ZrCu2Cd (space group Fm-3m) (on the lattice of ZrCu2Ga) was studied in PET-OMAD-S (machine-learned potential) (remark: without LO-TO splitting), where its top optical phonon equals 233 cm⁻¹.

Within HSE06, ordered Na0.5Li0.5CaSb0.25As0.25P0.5 (space group #6) is found to have a highest zone-centre vibration of the computed cell of 329.8 cm⁻¹ and an energy of mixing from NaLiCa2AsP and NaLiCa2SbP in the Pm structure of 1.729 meV/atom.

YSc6GaN8 (space group Cmmm) was studied in SCAN0, where its computed smallest direct gap equals 2.245 eV.

Pd (palladium) was studied in BLYP, where its volume equals 16.3 Å³ per atom. In the lab, Pd (Fm-3m) shows a volume of 14.75 Å³/atom (diffraction).

Cu2HgSiS4 (space group #7) was studied in CAM-B3LYP, where its computed smallest direct gap equals 4.779 eV.

Ru2CuAl3 (space group Cmmm) was studied in r2SCAN, where its density of states within about 0.2 eV of the Fermi level equals 0.298 states/eV per atom.

Within SOGGA, IrAuIn2 (space group #47) is found to have a volume of 17.7 Å³ per atom.

Within r2SCAN, Cs4TlICl4 (space group #87) is found to have an energy of formation of -1.95 eV per atom.

Within PBEsol, SrPd2P4 (space group #139) is found to have a bulk modulus of 105 GPa.

Within PBEsol, CdAgBi (space group #186) is found to have a bulk modulus of 61 GPa.

Within PBEsol, Ta2O5 (tantalum(V) oxide) (space group #65) (strained +3.6% in shear between [100] and [010]) is found to have a lowest optical phonon at the zone centre (negative if imaginary) of 16.99 cm⁻¹, a mean lattice thermal conductivity at 300 K of 12.52 W/(m K) and a mean lattice thermal conductivity at 300 K with a single isotope of each element of 12.52 W/(m K). Experimentally, Ta2O5 (phase not stated) has a thermal conductivity of 0.2 W/(m K) (thin film coating, photothermal displacement).

KMg4SbBi2 (space group #123) was studied in PBEsol+D3(BJ) (remark: without LO-TO splitting), where its top optical phonon equals 276 cm⁻¹.

CsHgBiF6 (space group #143) was studied in PBEsol, where its computed smallest direct gap equals 3.091 eV.

AlGaNAs (space group #26) was studied in PET-OMat-S (machine-learned potential), where its transverse speed of sound in a polycrystal equals 3.567 km/s and its elastic Debye temperature equals 463.9 K.

YAuOSe (space group P4/nmm) was studied in PBEsol, where its hole mass (harmonic mean over directions) equals 0.284 m_e.

CdZn2S3 (space group #157) was studied in PBEsol (remark: without LO-TO splitting), where its top optical phonon equals 333 cm⁻¹.

Cu2ZnSiO4 (space group C2/m) was studied in PET-MAD-S 1.6 (machine-learned potential), where its shear modulus (Hill average) equals 63.53 GPa, its Young's modulus (Hill average) equals 168.4 GPa, its Poisson's ratio (Hill average) equals 0.326, its longitudinal speed of sound in a polycrystal equals 6.560 km/s, its transverse speed of sound in a polycrystal equals 3.335 km/s and its elastic Debye temperature equals 510.8 K.

SiC (carborundum) (space group #24) was studied in LDA, where its computed band gap equals 0.00 eV. In the lab, SiC (4H, P63mc) shows a band gap of 3.3 eV.

SiO2 (silicon(IV) oxide) (space group #9) ((010) plane strained biaxially by +1.6%) was studied in r2SCAN, where its static permittivity equals 3.8. In experiments on unstrained SiO2 (amorphous), the static permittivity is 3.78 (298 K).

Sc6O (space group P-31m) (at 1 GPa) was studied in r2SCAN, where its lowest optical phonon at the zone centre (negative if imaginary) equals 152.5 cm⁻¹.

rutile vanadium(IV) oxide (space group #136) (pressure: 2.5 GPa) was studied in r2SCAN, where its volume equals 9.6 Å³ per atom. Experimentally, VO2 (P42/mnm) at ambient pressure has a volume of 9.77 Å³/atom (diffraction).

RbPdO6Br (space group #149) was studied in r2SCAN (remark: doubtful), where its hole mass (harmonic mean over directions) equals 5.436 m_e.

Within HSE06, In3Al3P2Sb4 (space group P3m1) (at 1.5 GPa) is found to have a computed smallest direct gap of 0.248 eV.

W5TiAl2 (space group #115) was studied in PBEsol, where its elastic constant C33 equals 452.8 GPa, its elastic constant C44 equals 108.4 GPa, its Poisson's ratio (Hill average) equals 0.271, its longitudinal speed of sound in a polycrystal equals 5.460 km/s, its transverse speed of sound in a polycrystal equals 3.061 km/s and its elastic Debye temperature equals 409.4 K.